First-principles data

[MACE-MPA-0 (machine-learned potential)] ordered Mg0.25Zn0.75O (Pmm2): energy relative to the I-42m ordering = 1.323 meV per atom
[GGA-PBEsol] CuTiO2 (R-3m), (0001)-plane biaxial strain: +1.5%: unit-cell edge length a = 2.957 angstrom, c lattice constant = 17.73 angstrom, crystallographic density D_x = 5.320 g/cm³, average nearest-neighbor distance = 1.899 angstrom, minimum first-shell distance around O = 1.855 angstrom, maximum distance from O to its first-shell neighbors = 2.031 angstrom
[r²SCAN] LiCu2 (P6/mmm): volume = 12.4 Å^3/atom
[LDA] Sr2TiNbO6 (P4/mmm) (remark: doubtful: it includes the strain energy of another functional's geometry): E_f = -3.42 eV/atom
[LDA] antiperovskite ZnCNi3, (001)-plane biaxial strain: +3%: D(E) averaged from about 0.2 eV below to about 0.2 eV above E_F = 0.801 states/eV per atom, strain energy = 24.93 meV per atom, average in-plane stress (tensile positive) = 12.47 GPa
[PET-OMat-S (machine-learned potential)] GaB3N2P2 (P-6m2) (remark: doubtful: it includes the strain energy of another functional's geometry): E_f = 0.13 eV/atom
[Stillinger-Weber (force field)] wurtzite GaN (P63mc), +2.4% uniaxial strain along [1-100] (remark: without LO-TO splitting): ω_max(Γ) = 859 cm⁻¹ [lab value: unstrained GaN (P63mc): highest zone-centre phonon = 692 cm⁻¹ (300 K, inelastic x-ray scattering)]
[GGA-PBE] Co4Al3Si (R3): D(E) averaged from about 0.2 eV below to about 0.2 eV above E_F = 0.768 states/eV per atom, electron spin polarization in an energy window around E_F = 0.68 %, largest local magnetic moment (spin contribution) = 0.451 μ_B
[LAK] Co3Cu3Ni2 (Pmm2), on the lattice of Co3Pd3Ni2: net magnetic moment μ = 0.91 μB/atom
[r²SCAN] In5N2Sb3 (I-4m2): D(E) averaged from about 0.2 eV below to about 0.2 eV above E_F = 0.333 states/eV per atom
[WC] rutile rhodium dioxide: D(E) averaged from about 0.2 eV below to about 0.2 eV above E_F = 0.596 states/eV per atom
[GFN1-xTB (tight binding)] ordered In0.4Ga0.6N (R3m), (0001)-plane biaxial strain: +2%: volume = 14.9 Å^3/atom
[optB86b-vdW] ordered NiGe0.25Si0.75 (Pm), fixed Pt4GeSi3 cell: D(E) averaged from about 0.2 eV below to about 0.2 eV above E_F = 0.404 states/eV per atom
[r²SCAN] Ag2CoAl (P4/mmm): lowest optical phonon frequency at Γ (imaginary shown as negative) = 87.35 cm⁻¹
[r²SCAN] anatase-type tin dioxide (I41/amd): E_f = -1.87 eV/atom [lab value: SnO2 (rutile, P42/mnm): formation enthalpy = -138.8 kcal/mol, or -2.006 eV/atom]
[LDA] orthorhombic germanium telluride, +2% biaxial (001) strain at constant perpendicular cell length: calculated minimum vertical band gap = 0.641 eV
[LDA] Li2TaSbO6 (R3): θ_D^el = 607.5 K
[MACE-MPA-0 (machine-learned potential)] Cs2SnGeCl6 (P4/mmm): volume = 33.2 Å^3/atom
[GW (G0W0@LDA)] YScGaN3 (P3m1), on the lattice of YScInN3: calculated minimum vertical band gap = 2.484 eV
[LDA] ScBN2 (P-6m2): volume = 14.3 Å^3/atom
[PBEsol+U] chromium tantalate (Cmmm), (001)-plane biaxial strain: -2%: largest local magnetic moment (spin contribution) = 2.702 μ_B
[HSE06@PBE] Ga2AlN3 (P3m1), +2% biaxial strain in the (11-20) plane, other dimensions held: calculated electronic band gap = 3.35 eV [lab value: Ga2AlN3 (alloy, P63mc): band gap = 4.09 eV (film, photoluminescence peak)]
[SevenNet-l3i5 (machine-learned potential)] Pt4Bi7Sb (R3): C44 = 14.56 GPa
[GFN1-xTB (tight binding)] ordered Ga0.5Al0.5P (R3m), R3m site ordering, fraction of unlike pairs = 25%: volume = 21.9 Å^3/atom